monoclinic SrH2PbO2Cl2 (Cm) by PBEsol+D3(BJ) → enthalpy of formation -1.9 eV atom⁻¹
tetragonal AgCuHgGeSe4 (I-4), -0.5% biaxial strain in the (100) plane by LDA → volume per atom 24 Å^3/atom
monoclinic Ga2In2N3As (Cm) by r²SCAN → volume per atom 16 Å^3/atom
tetragonal Li2MgCdSb2 (P-4m2) by SG4 → maximum phonon frequency at Γ (simulation cell) 326.5 cm^-1
hexagonal Nb4C2SiSn (P-6m2) by WC (remark: doubtful: it includes the strain energy of another functional's geometry) → enthalpy of formation -0.6 eV atom⁻¹
rhombohedral SrAl2Sb2 (R-3m) by HSE06 → computed energy band gap 0.4 eV
tetragonal CdBiO2I (I4mm) by rMGGAC → computed minimum vertical band gap 2.778 eV [measured: CdBiO2I (alloy, I4/mmm): band gap 2.52 eV (nanostructure, optical absorption edge)]
tetragonal rubidium azide (P4/mmm) by SevenNet-l3i5+D3(BJ) (machine-learned potential) → enthalpy of formation -0.3 eV atom⁻¹ [measured: RbN3 (I4/mcm): formation enthalpy -0.29 kJ/mol]
Sn2Pb4SiO8 (I-4m2) by r²SCAN (remark: doubtful: the cell and its end members may not have kept one structure) → alloy formation enthalpy from the F-43m parent compounds Sn6SiO8 and Pb6SiO8 -13.49 meV atom⁻¹
Ba2CuIn (Fm-3m) by r2SCAN+D4 → volume per atom 35 Å^3/atom
LiTi2Ir3 (P4/mmm) by HISS → lowest optical-branch frequency at the BZ center (negative for an imaginary mode) 105.6 cm^-1
monoclinic CsInSe2 (C2/c) by PBEsol+D3(BJ) → enthalpy of formation -0.9 eV atom⁻¹
monoclinic Au2AgCuIn2 (C2) by r²SCAN → lowest optical-branch frequency at the BZ center (negative for an imaginary mode) 23.62 cm^-1
MnPt5 (P4/mmm) by MACE-MPA-0 (machine-learned potential) (remark: not the ground state) → lowest optical-branch frequency at the BZ center (negative for an imaginary mode) 52.90 cm^-1
cubic MgPdAgIn (F-43m) by AM05 → DOS within ~0.2 eV of EF 0.293 states/eV per atom, ⟨vF⟩ 11.96 10⁵ m/s
cubic La3YO (Pm-3m), at 1 GPa by PBEsol (remark: without LO-TO splitting) → ω_max(Γ) 305 cm^-1
orthorhombic SrAg2GaIn (Imm2) by PBEsol → room-temperature resistivity 23 uOhm cm
Ga3PAsSb (C2221) by PET-OMAD-S (machine-learned potential) (remark: without LO-TO splitting) → ω_max(Γ) 345 cm^-1
tetragonal Mg2YZn4 (I4/mmm) by HSEsol+SOC → computed energy band gap 0.0 eV
trigonal YHfSbO6 (P312) by r²SCAN (remark: without LO-TO splitting) → ω_max(Γ) 672 cm^-1
monoclinic HfZrPtTeS5 (Cm) by vdW-DF-cx → DOS within ~0.4 eV of EF 0.349 states/eV per atom
SnGe3S8 (C2/m) by PET-MAD-S 1.6+D3(BJ) (machine-learned potential) → enthalpy of formation -0.4 eV atom⁻¹
hexagonal BaMgOS (P63mc) by SevenNet-l3i5 (machine-learned potential) → Hill shear modulus 22.88 GPa, E_VRH 59.37 GPa, stiffness matrix element C11 76.97 GPa, stiffness matrix element C12 35.66 GPa, stiffness matrix element C13 35.25 GPa, stiffness matrix element C33 73.87 GPa
monoclinic V4C3 (C2/m) by LDA (remark: doubtful: it includes the strain energy of another functional's geometry) → total energy with respect to the Cmmm structure 30.70 meV atom⁻¹